Computed values

Within PBE+D3(BJ), an atomically thin sheet of rhombohedral ordered GaSe0.5S0.5 (R3m, rhombohedral) (3L) (remark: doubtful) is found to have an IP of 5.09 eV. Within DFT (LDA), a (110)-oriented rutile TiO2 surface (P42/mnm, tetragonal) (thickness t = 13.0 Å) is found to have an IP of 7.71 eV. Measurements on it find an ionisation energy of 8 eV ((110) face). Within DFT-PBE, an atomically thin sheet of 2H-WSSe (P63mc, hexagonal) (3L) (remark: doubtful) is found to have an IP of 3.65 eV. A sheet of In4Se3S (Cm) (1 layer) was studied in r²SCAN+D4 (remark: doubtful), where its IP equals 6.35 eV. The (11-20) surface of MgZnTe2 (R3m) (8.8 Å film) was studied in DFT-PBE, where its IP equals 5.50 eV. a (100)-oriented monoclinic BaLa2Cl8 surface (C2/m, monoclinic) (thickness t = 4.2 Å) was studied in DFT-PBEsol, where its IP equals 7.32 eV. Within LDA+SOC, an atomically thin sheet of trigonal PtS2 (P-3m1, trigonal) (2L) is found to have an IP of 5.70 eV. Within DFT-PBEsol, an atomically thin sheet of ordered GaTe0.5Se0.5 (remark: doubtful) is found to have an IP of 5.60 eV. Within DFT-PBEsol, a (010)-oriented monoclinic Ga3AlPAs3 surface (Cm, monoclinic) (thickness t = 9.9 Å) is found to have an IP of 5.11 eV. The (11-20) surface of SnGe3 (P3m1) (4.2 Å film, hydrogen-capped) was studied in DFT-r2SCAN, where its IP equals 5.52 eV. a (010)-oriented orthorhombic In3GaAlP5 surface (Imm2, orthorhombic) (thickness t = 6.0 Å) was studied in DFT-PBEsol, where its IP equals 5.20 eV. Within DFT-PBEsol, a (010)-oriented film of HfSnO4 (approximately 7 Å in thickness, {100}-oriented in the parent tetragonal frame, selenium in place of the outermost oxygen) is found to have an IP of 5.78 eV. a (11-20)-oriented rhombohedral GeSnSSe surface (R3m, rhombohedral) (thickness t = 4.0 Å) was studied in HSE06@PBE, where its IP equals 5.18 eV. a (001)-oriented orthorhombic ordered Sn0.5Si0.5 surface (Pmma, orthorhombic) (12.2-Å-thick slab passivated with hydrogen) was studied in DFT-PBE, where its IP equals 4.42 eV. a (10-10)-oriented hexagonal InAlO3 surface (P63/mmc, hexagonal) (thickness t = 5.6 Å) was studied in DFT-HSE06, where its IP equals 7.09 eV. Within HSE06@PBE, the (100) surface of Ga3PAs2 (Imm2) (5.9 Å film) is found to have an IP of 5.50 eV. An atomically thin sheet of rhombohedral Sb2SeTe2 (R-3m, rhombohedral) (1L) was studied in PBE+D3(BJ) (remark: doubtful), where its IP equals 4.88 eV. a (11-20)-oriented trigonal CdZnSSe surface (P3m1, trigonal) (thickness t = 8.2 Å) was studied in DFT-HSE06, where its IP equals 6.49 eV. A sheet of TiSn2S3Se3 (R3) (1 layer) was studied in r²SCAN+D3(BJ) (remark: doubtful), where its IP equals 6.34 eV. Within HSE06@PBE, a (100)-oriented tetragonal HgTeWO6 surface (P-421m, tetragonal) (thickness t = 8.0 Å) is found to have an IP of 8.58 eV. Within optB86b-vdW, an atomically thin sheet of trigonal ordered In0.5Ga0.5Se (P3m1, trigonal) (1L) (remark: doubtful) is found to have an IP of 6.20 eV. An atomically thin sheet of orthorhombic AlGa2N3 (Fmm2, orthorhombic) (3L) was studied in DFT-PBEsol, where its IP equals 5.66 eV. Within DFT-PBEsol, the (010) surface of orthorhombic CaCl2 (Pnnm) (16.2 Å film) is found to have an IP of 7.79 eV. Within DFT-HSE06, a (10-10)-oriented 4H-SiC surface (P63mc, hexagonal) (10.7-Å-thick slab passivated with hydrogen) is found to have an IP of 5.63 eV. Within DFT (LDA), an atomically thin sheet of orthorhombic PbSn3O4 (Pmm2, orthorhombic) (2L) (remark: doubtful) is found to have an IP of 5.22 eV. a (100)-oriented tetragonal BaCdAsF surface (P4/nmm, tetragonal) (thickness t = 4.4 Å) was studied in DFT-PBEsol, where its IP equals 3.70 eV. a (110)-oriented chalcopyrite AgAlS2 surface (thickness t = 8.0 Å) was studied in PBEsol+D3(BJ), where its IP equals 6.05 eV. a (010)-oriented monoclinic PbCd4S5 surface (C2/m, monoclinic) (thickness t = 5.8 Å) was studied in DFT-PBEsol, where its IP equals 4.74 eV. a (11-20)-oriented rhombohedral KYS2 surface (R-3m, rhombohedral) (thickness t = 8.1 Å) was studied in SCAN, where its IP equals 4.91 eV. An atomically thin sheet of monoclinic BiSbTe3 (P21/m, monoclinic) (1L) was studied in PBE+D3(BJ), where its IP equals 5.11 eV. Within rVV10, an atomically thin sheet of monoclinic PbGeBr2I2 (P2/m, monoclinic) (2L) is found to have an IP of 6.41 eV. An atomically thin sheet of monoclinic NbS2Cl2 (C2/m, monoclinic) (2L) was studied in PBE+D3(BJ), where its IP equals 5.54 eV.